Calculated properties

NaLaZr2O6 (I-42m) / SevenNet-0 (machine-learned potential) / volume 14.0 Å³/atom
trigonal magnesium orthogermanate (Mg2GeO4) (P-3m1), under uniaxial strain of -0.8% in the [11-20] direction / DFT (PBE) / volume 11.3 Å³/atom; vs experiment: unstrained Mg2GeO4 (Fd-3m): volume = 10.01 Å³/atom (diffraction)
tetragonal barium (Ba) (I4/mmm) / DFT-LDA / volume 50.2 Å³/atom; vs experiment: Ba (Im-3m): volume = 62.50 Å³/atom (5 K, diffraction)
hexagonal-diamond germanium (P6_3/mmc) / Tersoff (force field) / volume 22.6 Å³/atom; vs experiment: Ge (Fd-3m): volume = 22.64 Å³/atom (298 K, diffraction)
Hf3MoN2 (Cc) / DFT (PBE) / volume 14.4 Å³/atom
tetragonal HgPb3S5Sn (I4mm), at 1 GPa / vdW-DF-cx / volume 24.7 Å³/atom
hexagonal MgO3Zn2 (P6_3mc) / DFT (PBEsol) / volume 11.8 Å³/atom
CdI2-type hafnium disulfide, under biaxial strain of -2% in the (0001) plane / PBE+D3(BJ) / volume 20.9 Å³/atom
kyanite (Al2O5Si) (P-1), under uniaxial strain of -1.5% in the [001] direction / DFT (PBEsol) / volume 9.2 Å³/atom; vs experiment: unstrained Al2O5Si (P-1): volume = 9.14 Å³/atom (diffraction)
rhombohedral CNTaTi (R3m) / revPBE / volume 10.7 Å³/atom
rhombohedral GeO6PbZn2 (R3) / DFT (PBE) / volume 11.4 Å³/atom
B20 PtAl (P213) / DFT (PBEsol) / volume 14.4 Å³/atom
cubic titanium monoselenide (TiSe) (Pm-3m) / PW91 / volume 16.5 Å³/atom; vs experiment: TiSe (P63/mmc): volume = 17.06 Å³/atom (diffraction)
tetragonal HfO6Pb2Zr (I4mm) / r2SCAN meta-GGA / volume 14.4 Å³/atom
orthorhombic Ag4AlO6V (F222), under uniaxial strain of +3% in the [010] direction / DFT (PBE) / volume 12.6 Å³/atom
monoclinic Ge4Ni3Pd (Pm), under uniaxial strain of +3% in the [010] direction / SevenNet-0 (machine-learned potential) / volume 14.4 Å³/atom
In8P3As5 (Pm), Pm order with 46% unlike pairs / GFN1-xTB (tight binding) / volume 27.4 Å³/atom
orthorhombic MnWZn (Ama2) / PET-OMat-S (machine-learned potential) / volume 13.4 Å³/atom
orthorhombic BInPSb (Pmm2) / DFT-LDA / volume 20.8 Å³/atom
rhombohedral O5Sn3Zn2 (R-3m) / DFT (PBEsol) / volume 13.1 Å³/atom
orthorhombic HfO8Si2Zr (C222) / SevenNet-0 (machine-learned potential) / volume 11.8 Å³/atom
CoNiCu2 (P4mm) / DFT (PBEsol) / volume 10.9 Å³/atom
CoMgF4 (Cmmm) / DFT (PBE) / volume 11.8 Å³/atom
orthorhombic Mg2O6SiZr (Pmm2) / DFT (PBEsol) / volume 11.9 Å³/atom
LaFe4Sb12 (Im-3), +0.75% biaxial strain in the (111) plane / MACE-MPA-0 (machine-learned potential) / volume 22.6 Å³/atom
tetragonal Ba2O6SnTi (P4/mmm), under biaxial strain of +1% in the (110) plane / rigid-ion Morse (force field) / volume 13.6 Å³/atom
Hf3SnO8 (Amm2) / SevenNet-l3i5 (machine-learned potential) / volume 11.5 Å³/atom
Ir2PtRuSi4 (Pm) / MACE-MPA-0 (machine-learned potential) / volume 14.5 Å³/atom
orthorhombic CGe8Si (Imm2) / PET-OMAD-S (machine-learned potential) / volume 20.0 Å³/atom
tetragonal NbO4Zr (P-4m2), under biaxial strain of -2.4% in the (001) plane / DFT (PBE) / volume 10.9 Å³/atom
orthorhombic GePb3Sn2 (Imm2) / PBE+D3(BJ) / volume 36.8 Å³/atom
tetragonal H2NaRb (P4/mmm) / r2SCAN meta-GGA / volume 21.4 Å³/atom